Computed values

formula; space group; case; theory; volume per atom [Å³ per atom]; measured
Sr2P2O2Se3; C2/m; -; MACE-MPA-0 (machine-learned potential); 22.4; -
TiIrGe; P-6m2; -; TM; 14.8; -
wurtz-stannite AgCd2GaS4; -; -1.5% (001) biaxial strain; DFT (r2SCAN); 23.1; unstrained AgCd2GaS4 (Pmn21): volume = 23.30 Å³/atom (293 K, diffraction)
MgCu7S5Se3; P3m1; +1% biaxial strain in the (0001) plane; SOGGA; 18.4; -
Hf9Co11; I4/m; -; DFT (PBEsol); 14.5; -
TaWIr3Co3; Amm2; -; DFT (PBEsol); 13.1; -
Al2TeO6; P-31m; +3% biaxial strain in the (11-20) plane; DFT (r2SCAN); 9.6; -
Ni5Ge; C2/m; -1% biaxial strain in the (100) plane; DFT (r2SCAN); 10.8; -